DFT results

LiMgLaPd₂ in I4̄m2, +1.6% [100] uniaxial strain, lateral dimensions fixed | PET-OMAD-S (machine-learned potential) | minimum optical phonon frequency ω_min at the Γ point (imaginary modes negative) 69.91 1/cm
TlBiS2 in R-3m, at 2 GPa | DFT-HSE06 | theoretical Eg^dir 0.735 eV [lab value: TlBiS2 (R-3m) at ambient pressure: band gap = 0.4 eV]
Hg3Ag in Cmmm | DFT-r2SCAN (remark: without LO-TO splitting) | highest Γ-point phonon frequency 122 1/cm
LuNbO₄ in Cmc2₁ | DFT (LDA) | heat of formation -3.32 eV/atom
K2MgH3F in Immm, +2% biaxial strain in the (001) plane | r2SCAN+D3(BJ) | minimum optical phonon frequency ω_min at the Γ point (imaginary modes negative) 112.5 1/cm | direction-averaged optical dielectric constant 2.615 | directionally averaged long-wavelength refractive index 1.617
FrTl₂NbS₄ in I4̄2m | DFT-PBEsol | theoretical electronic band gap 2.36 eV
Ni₃Sn in P6₃/mmc, +1.6% isotropic strain within the (0001) plane | optB88-vdW | D(E) averaged from about 0.2 eV below to about 0.2 eV above EF 0.666 states/eV per atom | strain energy 5.552 meV atom⁻¹ | average of the two in-plane principal stresses (tension taken as positive) 4.092 GPa
MnFePt₂Ni₄ in C222 | DFT-r2SCAN | D(E) averaged from about 0.4 eV below to about 0.4 eV above EF 0.786 states/eV per atom | spin polarisation of the electronic states near the Fermi level -56.88 % | frequency of the highest optical mode at Γ in the computed cell 269.4 1/cm | largest local magnetic moment (spin contribution) 3.766 μB | FePtNi₂–MnPtNi₂ mixing energy (I4̄m2 endmembers as reference) -3.718 meV atom⁻¹
Ir₂Ag₃ in R3̄m | DFT-HSE06 | heat of formation 0.34 eV/atom
Ca2TeCl2 in P-3m1 | DFT-r2SCAN | heat of formation -2.37 eV/atom
paramontroseite VO₂ | MACE-MPA-0 (machine-learned potential) (remark: doubtful: it relaxed to a cell whose proportions differ from the given one's by over 8%) | atomic volume 11.4 Å^3/atom [lab value: volume = 11.21 Å³/atom (diffraction)]
RbScTe2 in R-3m | PET-OMat-S (machine-learned potential) | minimum optical phonon frequency ω_min at the Γ point (imaginary modes negative) 62.21 1/cm
YSi in P21/m | HSEsol | atomic volume 21.1 Å^3/atom
W₂Mo in P4/mmm | DFT-HSE06 | D(E) averaged from about 0.2 eV below to about 0.2 eV above EF 0.395 states/eV per atom
V₂SSe₂Te in P3m1 | DFT-HSE06 | theoretical electronic band gap 0.00 eV
Ba3Sc2O6 in I4/mmm | DFT-PBEsol | atomic volume 16.3 Å^3/atom
ScTi₃N₄ in Cmmm | DFT (LDA) | D(E) averaged from about 0.2 eV below to about 0.2 eV above EF 0.375 states/eV per atom
Sr2SbBr in I41/amd | DFT-PBEsol | atomic volume 34.9 Å^3/atom
LiSrP in P4/nmm | DFT-r2SCAN | minimum optical phonon frequency ω_min at the Γ point (imaginary modes negative) 101.3 1/cm
HfCoNiSi₃ in R3m, P = 6 GPa | r2SCAN-L | D(E) averaged from about 0.2 eV below to about 0.2 eV above EF 0.327 states/eV per atom
ZnCrF₆ in R3̄, [0001] axis strained uniaxially by +2.4% | DFT-HSE06 | atomic volume 12.9 Å^3/atom
PbVO₂H in P4/mmm | r2SCAN+SOC (remark: not the ground state) | net magnetic moment μ 0.39 μB/atom
Na2ThP2 in P-3m1, +1.5% uniaxial strain along [0001] | DFT-r2SCAN | atomic volume 24.8 Å^3/atom
PtMn in Pm-3m | BEEF-vdW (remark: not the ground state) | net magnetic moment μ 2.27 μB/atom
Mo3Pt in P2/m | DFT-PBEsol | atomic volume 15.2 Å^3/atom [lab value: Mo3Pt (Pm-3n): volume = 15.50 Å³/atom (diffraction)]
BeCd₄S₅ in I4̄ | DFT-PBEsol | theoretical electronic band gap 1.52 eV
TiNb₃ in Immm | DFT-HSE06 | minimum optical phonon frequency ω_min at the Γ point (imaginary modes negative) 117.8 1/cm
SrCa2SiCl2 in Immm | rVV10 | Debye characteristic temperature from elastic data 285.1 K
BiSbSTe₂ in Cm | HSEsol | theoretical electronic band gap 0.73 eV
TiRu₂Ge in Fm3̄m, +3.6% [110]/[001] shear strain | optB88-vdW | D(E) averaged from about 0.2 eV below to about 0.2 eV above EF 0.069 states/eV per atom | strain energy 5.982 meV atom⁻¹ | shear stress τ 3.791 GPa
BaCuAs₂ in R3̄m | optB88-vdW (remark: doubtful) | mean Fermi velocity ⟨vF⟩ 4.747 10⁵ m/s
Mo4STe7 in P3m1, -3% uniaxial strain along [0001] | r2SCAN+rVV10 (remark: without LO-TO splitting) | highest Γ-point phonon frequency 374 1/cm